According to WC, Ni2RuGe (space group Fm-3m) has a calculated VBM–CBM gap of 0.00 eV.
At the PBE+U level, Ni9Cd3O16 (space group C2) shows an E_form of -1.07 eV atom⁻¹.
At the r²SCAN+D3(BJ) level, In5SbSe2Te7 (space group P3m1) (on the lattice of Bi5SbSe2Te7) shows a density of states N(E) averaged over approximately EF ± 0.4 eV of 0.317 states/eV per atom.
According to PET-OMat-S (machine-learned potential), ordered GaP0.25As0.75 (space group R3m) (+0.5% (0001) biaxial strain) has a strain energy of 0.559 meV atom⁻¹ and a mean in-plane stress σ∥ (positive = tensile) of 0.748 GPa.
According to LDA, Al4GaInN6 (space group Cm) (+1.6% (100) biaxial strain) has an electron effective mass of 0.26 mₑ.
In the lab, TiO2 (TiO2 (B), C2/m) shows a band gap of 3.0 eV (n-type). At the GFN1-xTB (tight binding) level, TiO2(B) (space group C2/m) (at 6 GPa) shows a calculated VBM–CBM gap of 2.10 eV.
At the r²SCAN level, CrNb4TaN6 (space group P3m1) (+0.8% uniaxial strain parallel to [11-20]) shows a length of lattice vector a of 2.926 Å, a c of 16.90 Å, a mass per unit volume of 9.080 g/cc, a mean nearest-neighbour (NN) spacing of 2.186 Å, a minimum distance from Nb to its nearest neighbors of 2.201 Å and a longest Nb bond length in the first coordination shell of 2.233 Å.
At the HSE level, BiSbSTe2 (space group R3m) shows a calculated Eg (direct) of 0.470 eV.
At the BLYP+D3 level, ordered CaBr0.5I1.5 (space group P3m1) shows an E_form of -2.29 eV atom⁻¹.
According to LDA, Mn2Bi2O3Se2 (space group I4/mmm) (+3% strain along [100], no Poisson relaxation) (remark: not the ground state) has a density of states N(E) averaged over approximately EF ± 0.2 eV of 0.402 states/eV per atom, an electron spin polarization in an energy window around EF of -4.04 % and a maximum site-projected spin moment of 3.794 μB.
In the lab, LuTe (Fm-3m) shows a volume of 26.48 Å³/atom (diffraction). At the PET-MAD-S 1.6 (machine-learned potential) level, rock-salt LuTe (space group Fm-3m) shows a volume of 27.1 Å3/atom.
At the MACE-MPA-0+D3(BJ) (machine-learned potential) level, ordered In0.5Ga0.5Te (space group P-6m2) (remark: without LO-TO splitting) shows a highest optical phonon frequency at Γ of 240 cm-1.